First-principles data

Compound & Space group & System & Theory & Remark & Result & experiment \\
\hline
Ge$_5$Si$_3$C$_6$ & Cm & (001) biaxial strain, ε = +1% & r²SCAN & - & unit-cell parameter a 23.97 Å; b lattice parameter 3.280 Å; unit cell dimension c 4.713 Å; volumetric mass density 4.747 g/cm³; nearest-neighbor distance averaged over all atoms 1.841 Å; d$_{min}$(Ge–first shell) 1.979 Å & - \\
cesium cobalt sulfide CsCoS2 & R3m, No. 160 & in the unit cell of CsIrS2 & rVV10 & - & m$_e$* 0.65 m₀ & - \\
TaMnCu$_6$ & P4/mmm & - & HSE & - & N(E) within ~0.2 eV of E$_F$ 0.316 states/eV per atom; spin polarization near E$_F$ 20.36 %; maximum site-projected spin moment 4.097 Bohr magnetons & - \\
Hf$_3$NbC$_3$N & Amm2 & - & PET-MAD-S 1.6 (machine-learned potential) & - & E$_{form}$ -1.26 eV/atom & - \\
AgIn$_2$F$_7$ & R-3m & -2.25% [0001] uniaxial strain, lateral dimensions fixed & GGA-PBEsol & - & calculated energy band gap 0.41 eV & - \\
Ru$_3$CoNi$_4$ & P4/mmm & - & PET-OMat-S (machine-learned potential) & - & K$_0$ 224 GPa & - \\
NbCo$_2$ & P6$_3$/mmc & - & r²SCAN & - & net spin moment 0.92 μB/atom & - \\
TiPt3 & Pmmn & on the lattice of TiNi3 & GGA-PBEsol & - & reflectance at 589 nm 50.26 %; extinction coefficient k at 589 nm 2.616 & - \\
C$_8$H$_6$N$_2$S$_6$ & P2$_1$/c & P = 1 GPa & r2SCAN+D3(BJ)-ATM & - & atomic volume 12.6 Å3/atom & C8H6N2S6 (P21/c) at ambient pressure: volume = 13.60 Å³/atom (150 K, diffraction) \\
Cr$_7$Si & Pm-3 & - & LDA & - & K$_0$ 285 GPa & - \\
Cs2InH5 & P4/mmm & -1% uniaxial strain along [110] & MACE-MPA-0 (machine-learned potential) & - & atomic volume 22.2 Å3/atom & - \\
Ca$_4$MgZn$_3$Ge$_4$ & Imm2 & - & r²SCAN & doubtful: it includes the strain energy of another functional's geometry & E$_{form}$ -0.58 eV/atom & - \\